DFT (r2SCAN) gives NaYbC₂O₆ (space group R3̄) (remark: the magnetic order is undecided) a maximum atomic magnetic moment μ_max of 0.91 μ_B, a μ0M of 0.00 T and an energetic preference for ferromagnetism over the lowest-lying alternative ordering of -0.4 meV per magnetic atom.
r2SCAN+U gives the lithium nickel manganese oxide Li₂NiMn₂O₅ (space group Immm) a maximum atomic magnetic moment μ_max of 3.38 μ_B, a μ0M of 0.00 T and an energetic preference for ferromagnetism over the lowest-lying alternative ordering of -67 meV per magnetic atom.
DFT (r2SCAN) predicts that Na2MnO3 (space group C2/m) has a maximum atomic magnetic moment μ_max of 2.54 μ_B, a μ0M of 0.00 T and an energetic preference for ferromagnetism over the lowest-lying alternative ordering of -25 meV per magnetic atom.
DFT (r2SCAN) gives the lutetium zirconium antimonide LuZrSb (space group I4/mmm) a maximum atomic magnetic moment μ_max of 0.03 μ_B, a μ0M of 0.02 T, an abs((N_↑ − N_↓)/(N_↑ + N_↓)) at EF of 10 % and an energetic preference for ferromagnetism over the lowest-lying alternative ordering of 0.0 meV per magnetic atom.
DFT (r2SCAN) predicts that NaCrS2 (space group Fd-3m) has a maximum atomic magnetic moment μ_max of 2.86 μ_B, a μ0M of 0.50 T and an energetic preference for ferromagnetism over the lowest-lying alternative ordering of 20 meV per magnetic atom. When NaCrS2 (O3-type layered, rhombohedral, R-3m) is measured, the ordered moment is 3 μB (for Cr, quoted experimental value).
r2SCAN+U predicts that the lithium chromium oxide Li₂CrO₃ (space group C2/c) has a maximum atomic magnetic moment μ_max of 1.67 μ_B, a μ0M of 0.00 T and an energetic preference for ferromagnetism over the lowest-lying alternative ordering of -23 meV per magnetic atom.
DFT (r2SCAN) gives CuAuSe₂O₆ (space group P2₁/c) a maximum atomic magnetic moment μ_max of 0.64 μ_B and a μ0M of 0.00 T.
DFT (PBE) gives Cr2SbPSe6 (space group Pmn21) a maximum atomic magnetic moment μ_max of 2.82 μ_B, a μ0M of 0.29 T and an energetic preference for ferromagnetism over the lowest-lying alternative ordering of 3 meV per magnetic atom.
DFT (PBE) gives the cesium chromium selenide Cs₃CrSe₃ (space group P6₃/mcm) a maximum atomic magnetic moment μ_max of 2.80 μ_B, a μ0M of 0.00 T and an energetic preference for ferromagnetism over the lowest-lying alternative ordering of -49 meV per magnetic atom.
DFT (r2SCAN) gives the yttrium zirconium germanide YZrGe (space group I4/mmm) a maximum atomic magnetic moment μ_max of 0.19 μ_B, a μ0M of 0.12 T, an abs((N_↑ − N_↓)/(N_↑ + N_↓)) at EF of 4 % and an energetic preference for ferromagnetism over the lowest-lying alternative ordering of 11.8 meV per magnetic atom.
DFT (PBE) predicts that the uranium nickel antimonide UNiSb (space group F4̄3m) has a maximum atomic magnetic moment μ_max of 2.02 μ_B, a μ0M of 0.00 T, an abs((N_↑ − N_↓)/(N_↑ + N_↓)) at EF of 0.0 % and an energetic preference for ferromagnetism over the lowest-lying alternative ordering of -59 meV per magnetic atom.
DFT (r2SCAN) gives intermetallic GdGaAl (space group Pnma) a maximum atomic magnetic moment μ_max of 7.31 μ_B, a μ0M of 1.45 T, an abs((N_↑ − N_↓)/(N_↑ + N_↓)) at EF of 28 % and an energetic preference for ferromagnetism over the lowest-lying alternative ordering of 53 meV per magnetic atom.